Formula	Symmetry	Case	Method	Result	experiment
Sn₄S₅TeSe₂	Cm, no. 8	S-site As (As(S)) (site 4 of 4), on 1 of 10 sublattice sites	DFT (PBEsol)	N(E) within ~0.4 eV of E_F 0.211 states/eV per atom	-
vacancy-ordered double perovskite cesium hexaiodotellurate(IV)	-	(111) facet, slab thickness = 6.7 Å	DFT (LDA)	ionisation energy 6.00 eV	-
GeO2	I41/amd	-	DFT (PBEsol)	mean atomic volume 10.5 A^3/atom	GeO2 (P42/mnm): volume 9.26 Å³/atom (diffraction)
CoNiSi₂	Pmc2₁, no. 26	(010) facet, slab thickness = 17.5 Å	DFT (PBE)	mean nearest-neighbor separation 2.264 Å; vertical distance between the film's topmost and bottommost nuclei 16.50 Å; minimum distance between any two atoms 2.213 Å	-
ordered Ge₀.₅Si₂.₅N₄	Pm, no. 6	N-site O (O(N)) (site 3 of 8), on 1 of 16 sublattice sites	DFT (PBEsol)	cell parameter a 7.806 Å; cell length b 2.932 Å; lattice constant c 7.753 Å; average distance from the dopant site to its 3 nearest neighbors 1.867 Å; ΔV_atom/V_atom 1.958 %	-
beta-trisilicon tetranitride	-	(0001) facet, slab thickness = 5.8 Å	DFT (PBEsol)	ionisation energy 6.22 eV	-
lead disulfide (PbS₂)	I4/mcm, no. 140	(100) facet, slab thickness = 9.1 Å	DFT (PBEsol)	ionisation energy 4.47 eV	-
CsCl-type cobalt monoaluminide	-	-	revPBE	N(E) within ~0.2 eV of E_F 0.395 states/eV per atom	-
monoclinic hafnium(IV) oxide	-	O-site N (N(O)) (4-fold site), 12.5% N doping	HSE06@PBE	calculated width of the largest electronic gap close to E_F 2.937 eV; calculated E_LUMO − E_HOMO 1.516 eV; total spin magnetic moment of the cell 1 Bohr magnetons; largest local magnetic moment (spin contribution) 0.242 Bohr magnetons	undoped HfO2 (monoclinic, P21/c): band gap 5.7 eV
HfZrSiGeO8	I-4	-	DFT (PBE)	mean atomic volume 10.3 A^3/atom	-
α-caesium chloride	-	(110) facet, slab thickness = 8.6 Å	revPBE	electron affinity 0.94 eV	-
clausthalite (lead monoselenide)	-	-	DFT (PBEsol)	Voigt–Reuss–Hill shear modulus 29.47 GPa; Hill Young's modulus E_H 74.77 GPa; elastic tensor component C11 135.5 GPa; elastic tensor component C12 12.99 GPa; elastic tensor component C44 17.19 GPa; VRH Poisson's ratio 0.268	shear modulus 25.4 GPa, Young's modulus 65.2 GPa (rock salt, ultrasonic sound velocity), C11 123.7 GPa (300 K), C12 19.3 GPa (300 K), C44 15.91 GPa (298 K), Poisson's ratio 0.29 (300 K, ultrasonic pulse-echo)